Ti$_2$NbN$_3$ (titanium niobium nitride) [I4/mmm, no. 139], (001)-oriented surface, d$_{slab}$ = 6.5 Å | DFT-PBE | E$_{surf}$: 1.33 J/m²
ordered Zn$_{0.5}$Cd$_{0.5}$Te [P4/mmm, no. 123] | DFT-PBE | DOS near E$_F$ (about ±0.4 eV): 0.397 states/eV per atom
NaMoO$_2$ (sodium molybdenum oxide) [R-3m, no. 166] | DFT-r2SCAN (remark: doubtful: it includes the strain energy of another functional's geometry) | formation energy per atom: -1.86 eV per atom
MgCdZn$_2$S$_4$ (magnesium cadmium zinc sulfide) [P3m1, no. 156], (11-20)-oriented surface, d$_{slab}$ = 9.8 Å | DFT-PBEsol | ionization potential: 6.00 eV
Mn$_6$TeSe$_5$ [R32, no. 155], neutral vacancy on the selenium sublattice (VSe) (site 2 of 2), supercell size: 24 atoms, reference: pure elements | DFT-r2SCAN (remark: doubtful: it includes the strain energy of another functional's geometry) | defect formation enthalpy ΔH$_f$: 4.28 eV
LaYAl$_2$O$_6$ (lanthanum yttrium aluminum oxide) [R32, no. 155], cadmium-for-aluminum substitution (CdAl), 1-in-8 replacement | DFT-r2SCAN | net spin magnetic moment per cell: 1 μB
SnPtSe4 [P-3m1], Sb substituting for Sn, 1 in 4 | MACE-MPA-0 (machine-learned potential) (remark: doubtful: it includes the strain energy of another functional's geometry) | ΔE$_{sub}$: 0.58 eV
Zr$_4$CN$_3$ [Pmmm, no. 47], neutral vacancy on the carbon sublattice (VC), 32 atoms per supercell | DFT (LDA) | DOS near E$_F$ (about ±0.4 eV): 0.330 states/eV per atom
hexagonal NiS, (11-20)-oriented surface, d$_{slab}$ = 5.1 Å | DFT-PBE | electron work function: 5.11 eV
CoNi3B2 [Fmm2], (110) surface, 5.4 Å film | DFT-PBE | average nearest-neighbor distance ⟨d$_{NN}$⟩: 2.035 Å | film thickness (nucleus to nucleus): 4.658 Å | closest atom–atom distance: 2.002 Å
ordered HfSe$_{0.5}$Te$_{1.5}$ [P3m1, no. 156], bismuth-for-tellurium substitution (BiTe) (site 3 of 3), 1-in-12 replacement | r2SCAN+rVV10 | ΔE$_{sub}$: 1.91 eV
HfSSe [C2/m], sheet, 1 layer | HSE06@PBE | theoretical smallest direct gap: 1.509 eV
B$_2$AsSb [R3m, no. 160], neutral vacancy on the boron sublattice (VB) (next to 3 As and 1 Sb), 28 atoms per supercell | DFT-r2SCAN | theoretical largest spacing between adjacent energy levels near the Fermi level: 0.772 eV | theoretical highest occupied to lowest unoccupied eigenvalue gap: 0.000 eV
Bi$_2$Sb$_2$SeTe$_5$ [P1, no. 1], neutral tellurium antisite on the antimony site (TeSb) (next to 1 Se and 5 Te), supercell size: 30 atoms, reference: pure elements | DFT (LDA) | defect formation enthalpy ΔH$_f$: 0.83 eV
tetragonal BaO2 [I4/mmm], (001) surface, 16.9 Å film | HSE06@PBE | theoretical bandgap: 4.02 eV
TiAgZn3P4 [P-43m], neutral P-on-Ti antisite, 36-atom cell | DFT-r2SCAN | average displacement of first-nearest-neighbor atoms away from the defect site: -0.130 Å | greatest distance moved by any host atom: 0.139 Å
Sn2SSeTe2 [P3m1], neutral Te vacancy (site 1 of 2), 24-atom cell, from the pure elements | DFT (LDA) | defect formation enthalpy ΔH$_f$: 0.59 eV
Co [Fm-3m] | MACE-MPA-0 (machine-learned potential) | bulk modulus K: 206 GPa [expt.: bulk modulus = 182 GPa (300 K)]
SrFe$_2$As$_2$ (strontium iron arsenide) [I4/mmm, no. 139] | MS2 (remark: doubtful) | DOS near E$_F$ (about ±0.4 eV): 0.617 states/eV per atom
2H-WS$_2$ [P6$_3$/mmc, no. 194], free-standing 2D crystal, 5-layer slab | r2SCAN+rVV10 | conduction band minimum below the vacuum level: 4.08 eV [expt.: WS2 (R3m): electron affinity = 3.62 eV (film, 1 layer, inverse photoemission with UPS)]
AgBiMo$_2$O$_8$ (silver bismuth molybdenum oxide) [I-4, no. 82], neutral copper interstitial ($\mathrm{Cu_{i}}$), 24 atoms per supercell | DFT-r2SCAN | maximum atom-resolved spin moment: 0.145 μB
GeAs, free-standing 2D crystal | HSE06@PBE | theoretical bandgap: 2.13 eV
MnB2 [P6/mmm], neutral B vacancy, 24-atom cell, B-rich | WC (remark: doubtful: it includes the strain energy of another functional's geometry) | defect formation enthalpy ΔH$_f$: 0.63 eV
Y2Cl3 [C2/m] | DFT-PBE | formation energy per atom: -1.91 eV per atom